Calculated properties

compound; space group; system; theory; remark; result; experiment
SnPb5Si2; #156; -; PBE; -; "density of states within about 0.2 eV of the Fermi level 0.273 states/eV per atom; shear modulus (Hill average) 13.29 GPa; Young's modulus (Hill average) 34.90 GPa; elastic constant C11 49.18 GPa; elastic constant C12 22.50 GPa; elastic constant C13 19.42 GPa"; -
In2GaAlS6; Cm; -; PBE; -; hole mass (harmonic mean over directions) 1.218 m_e; -
disodium hydrogen phosphate; #4; +1% uniaxial strain along [010], other dimensions held; HSE06@PBE; -; calculated smallest direct gap 6.833 eV; -
FePt2Ni; #156; -; PET-OMat-S (machine-learned potential); -; energy of formation -0.07 eV per atom; -
La4Ni3O10; I4/mmm; -; PBEsol; -; volume 11.6 Å³ per atom; La4Ni3O10 (Cmce): volume 12.16 Å³/atom (diffraction)
LuGa3O6; Cm; -; SevenNet-0 (machine-learned potential); without LO-TO splitting; top optical phonon 714 cm⁻¹; -
hafnium germanate; #166; on the lattice of HfZrO4; r2SCAN; -; mean electron mass 0.34 electron masses; -
ZrSi3C2Ge2; #156; -; PBEsol; -; energy of formation 0.04 eV per atom; -